We ran r2SCAN+rVV10 on L21 Co2NbGa and found that its cell volume per atom is 12.9 Å³/atom. In the lab, it shows a volume of 13.17 Å³/atom (diffraction).
We ran DFT (r2SCAN) on Ge5P4 (#12) and found that its cell volume per atom is 24.2 Å³/atom.
We ran DFT (r2SCAN) on K2PdTe2 (#71) and found that its cell volume per atom is 32.8 Å³/atom.
When Gd3BO6 (#36) is calculated with DFT-PBE, the cell volume per atom is 13.0 Å³/atom.
We ran hybrid DFT (HSE06) on CuFeO(AsO4) (#15) and found that its cell volume per atom is 11.9 Å³/atom.
When La2ReO6 (#14) is calculated with DFT (r2SCAN), the cell volume per atom is 15.0 Å³/atom.
We ran DFT-PBE on RbAgS (Cmcm) and found that its cell volume per atom is 39.4 Å³/atom.
When NaGeAsO5 (#1) is calculated with DFT (r2SCAN), the cell volume per atom is 11.0 Å³/atom.
We ran DFT (r2SCAN) on CaFe(CO3)2 (R-3) and found that its cell volume per atom is 10.9 Å³/atom.
We ran DFT-PBE on CrBO3 (C2/c) and found that its cell volume per atom is 8.2 Å³/atom. Experiment gives CrBO3 (R-3c) a volume of 8.59 Å³/atom (diffraction).
When Li2CuMnBr6 (#1) is calculated with r2SCAN+U, the cell volume per atom is 24.0 Å³/atom.
When ScIrSn (#189) is calculated with DFT-PBE, the cell volume per atom is 19.1 Å³/atom.
When Cs2Ba3GeCl4 (#139) is calculated with HSEsol, the cell volume per atom is 37.1 Å³/atom.
We ran DFT-PBE on Ta2ReRu (#225) and found that its cell volume per atom is 16.2 Å³/atom.
We ran DFT (r2SCAN) on K2HgSnTe4 (I-42m) and found that its cell volume per atom is 35.2 Å³/atom.
We ran r2SCAN+rVV10 on NiSi2 (Fm-3m) and found that its cell volume per atom is 12.9 Å³/atom. As measured, NiSi2 (Fm-3m) has a volume of 13.17 Å³/atom (diffraction).
When BeMoO4 (#181) is calculated with DFT (r2SCAN), the cell volume per atom is 15.9 Å³/atom.
When ThCr2Si2-type BaZn2P2 is calculated with LAK, the cell volume per atom is 22.1 Å³/atom. When BaZn2P2 (I4/mmm) is measured, the volume is 21.37 Å³/atom (diffraction).
We ran DFT-PBE on Hf2IrGe (Cmc21) and found that its cell volume per atom is 18.7 Å³/atom.
When KZnSb (#198) is calculated with DFT (r2SCAN), the cell volume per atom is 31.7 Å³/atom. In the lab, KZnSb (P63/mmc) shows a volume of 31.24 Å³/atom (diffraction).
We ran DFT (r2SCAN) on Ni6H (#162) and found that its cell volume per atom is 9.3 Å³/atom.
When CoReCl6 (#174) is calculated with r2SCAN+U+rVV10, the cell volume per atom is 22.0 Å³/atom.
We ran DFT (r2SCAN) on Rb3HfF7 (P4/mbm) and found that its cell volume per atom is 18.8 Å³/atom.
When CoSbTe (#14) is calculated with r2SCAN+rVV10, the cell volume per atom is 20.6 Å³/atom.
We ran r2SCAN+rVV10 on NaSiB5 (#99) and found that its cell volume per atom is 12.1 Å³/atom.
We ran DFT (r2SCAN) on Cs4IO6(IO3)2 (#166) and found that its cell volume per atom is 20.4 Å³/atom.
We ran DFT (r2SCAN) on LiSrNb2O6F (#119) and found that its cell volume per atom is 13.5 Å³/atom.
We ran DFT (r2SCAN) on KSnAs (P63mc) and found that its cell volume per atom is 31.7 Å³/atom. Experiment gives it a volume of 31.21 Å³/atom (diffraction).
When Na2Y2SnTe5 (#160) is calculated with DFT (r2SCAN), the cell volume per atom is 32.2 Å³/atom.
When Co3Mo2Br12 (P31m) is calculated with r2SCAN+U+rVV10, the cell volume per atom is 26.6 Å³/atom.
When Mg3MnTe4 (#6) is calculated with r2SCAN+rVV10, the cell volume per atom is 33.1 Å³/atom.
When Pd3Pb2Te2 (#166) is calculated with DFT (r2SCAN), the cell volume per atom is 23.6 Å³/atom. Experimentally, Pd3Pb2Te2 (Pmmn) has a volume of 23.04 Å³/atom (diffraction).